DFT results

In experiments on unstrained ZnS (8H, P63mc), the band gap is 3.83 eV.
Task: estimate the DFT (PBEsol) result for 8H-ZnS (No. 186) (biaxially strained by -1% in the (0001) plane).
Answer: theoretical band gap E_g 1.93 eV

Task: estimate the DFT (PBE) result for monoclinic Nb6CrAs4 (No. 12).
Answer: V/N 17.1 Å³ per atom

Task: estimate the DFT-LDA result for rhombohedral InAl3Sb4 (No. 160).
Answer: lowest zone-center optical phonon frequency (negative if imaginary) 32.62 cm-1

Task: estimate the DFT (PBEsol) result for tetragonal AgY2Ge2 (No. 127).
Answer: enthalpy of formation -0.79 eV per atom

Task: estimate the PET-MAD-S 1.6 (machine-learned potential) result for monoclinic OsRuAs4 (No. 10) (uniaxial strain ∥ [001]: -1.5%).
Answer: V/N 16.9 Å³ per atom

Task: estimate the r2SCAN meta-GGA result for hexagonal Y2GaP3 (No. 187).
Answer: theoretical band gap E_g 0.00 eV

Task: estimate the MACE-MPA-0 (machine-learned potential) result for HfNb2CN2 (I4mm) (remark: without LO-TO splitting).
Answer: highest Γ-point phonon frequency 573 cm-1

Q: What does r2SCAN meta-GGA give for tetragonal CdSnMgO3 (No. 99)?
A: The m_h* (harmonic average over directions) is 0.670 m_e.

Q: What does r2SCAN meta-GGA give for rhombohedral Rb4ZnPAs (No. 160)?
A: The V/N is 39.7 Å³ per atom.

Task: estimate the DFT (PBEsol) result for monoclinic HfWTi2Si4 (No. 6) (uniaxial strain ∥ [100]: -0.8%).
Answer: a-axis lattice constant 4.958 Å, cell parameter along the b axis 3.717 Å, c lattice constant 6.458 Å, mass density 7.958 g/cm³, mean nearest-neighbour (NN) spacing 2.481 Å and minimum first-shell distance around Si 2.397 Å

Task: estimate the PBE+D3(BJ) result for P2TeO8 (C2/m) (remark: doubtful).
Answer: E − E(Pnnm) 22.97 meV/atom

Q: What does PET-OMat-S (machine-learned potential) give for monoclinic Ga3AlN4 (No. 6)?
A: The V/N is 11.5 Å³ per atom.

Q: What does HSEsol give for ZnIn6SiN8 (P3m1)?
A: The theoretical band gap E_g is 0.81 eV.

Task: estimate the r2SCAN+D3(BJ) result for monoclinic Re2Mo2S3Te5 (No. 6).
Answer: Re-site bond distance averaged over the first neighbor shell 2.592 Å

Measurements on unstrained TiAl3 (I4/mmm) find a bulk modulus of 97 GPa (ultrasonic pulse echo).
Q: What does r2SCAN meta-GGA give for cubic TiAl3 (No. 221) (fixed HfAl3 cell)?
A: The bulk modulus is 84 GPa.

Q: What does PET-MAD-S 1.6 (machine-learned potential) give for tetragonal NaAgO (No. 139) (uniaxial strain ∥ [001]: +2%)?
A: The strain energy is 1.570 meV/atom and the uniaxial stress σ (positive in tension) is 1.424 GPa.